DFT results

compound; space group; system; experiment; method; remark; computed band gap [eV]
Ra2LaSbO6; R-3, No. 148; -; -; B1WC; -; 5.33
RuPtAgAl3; Amm2, No. 38; -; -; HISS+SOC; -; 0.00
Na5CuO2Te; P4/mmm, No. 123; -; -; HSE; -; 2.63
AuGaTe2; I-42d; -; -; HISS; -; 0.69
cobalt(III) bromide (CoBr3); C2/m, No. 12; lattice fixed to that of IrBr3; -; SOGGA11-X; -; 4.26
PbGe; Imm2; -; -; HSEsol; -; 0.00
Y4Te3SeS3; C2, No. 5; -; -; HSE; -; 2.18
GaPOS3; P1, No. 1; uniaxial strain ∥ [001]: +1.2%; -; HSE; -; 4.20
hexagonal Na3Sb; P63/mmc; -; band gap 1.1 eV (hexagonal, Na3As type, n-type); HSE; -; 1.00
CdIr2Sn2; P-3m1, No. 164; under biaxial strain of +3% in the (0001) plane; -; HISS; -; 0.00
Sr2BiSbO6; R-3; at 8 GPa; -; evGW0@r2SCAN; -; 3.80
ZnGaAlS2O2; C2, No. 5; under biaxial strain of -2% in the (001) plane; -; B1WC; -; 2.59
CuHg2AlS4; I-4; -; -; GGA-PBEsol; -; 0.22
Rb2CdO2; Ibam, No. 72; lattice fixed to that of Rb2ZnO2; -; GGA-PBEsol; -; 1.79
Hg2Cd4SeTe5; P3m1, No. 156; -; -; revPBE0; -; 1.38
In2Al; P4/mmm, No. 123; -; -; HSE; -; 0.00
Na2GeBr2Cl2; Cmmm, No. 65; uniaxial strain ∥ [010]: +1%; -; PBE0; -; 4.38
indium niobate (InNbO4); Pnc2, No. 30; under biaxial strain of -1.2% in the (001) plane; -; r2SCAN+D3(BJ); -; 3.90
Ag4Si; I-42m, No. 121; -; -; r2SCAN+D3(BJ); -; 0.00
Sr2SnS3Se; Ama2, No. 40; -; -; PBEsol0+SOC; -; 3.87
CsY2TlSe4; P-6m2; -; -; SCAN; -; 1.95
HgPb3Se3Te; R3m; at 8 GPa; -; DFT-LDA; -; 0.00
BeZn5SSe5; Pm, No. 6; under an applied pressure of 1.5 GPa; -; r2SCAN+D3(BJ); -; 2.27
ScRhCd4; F-43m, No. 216; -; -; AM05; doubtful: the gap is so narrow that the bands may be crossed or inverted; 0.09
Ga2BP3; Cmc21, No. 36; uniaxial strain ∥ [010]: -0.75%; -; HSE; -; 1.86
RbAg2RhF6; R-3, No. 148; under biaxial strain of +0.8% in the (11-20) plane; -; r2SCANh; -; 3.24
CaHgF4; P4/mmm, No. 123; -; -; SOGGA; -; 2.37
KMg2Cd2P3; R-3m, No. 166; lattice fixed to that of KMg2Cd2As3; -; HSE; -; 1.17
FeSi-type ruthenium monosilicide; P213, No. 198; under biaxial strain of -2% in the (111) plane; unstrained RuSi (P213): band gap 0.31 eV (activated resistivity); r²SCAN; -; 0.25
Hf2Zr3N4; P-3m1, No. 164; -; -; vdW-DF-cx; -; 0.00
SrAg2PbS4; I-42m, No. 121; -; -; TM; -; 0.00
Ni4Sn5Ge3; P-43m, No. 215; uniaxial strain ∥ [001]: +1.6%; -; GGA-PBEsol; -; 0.00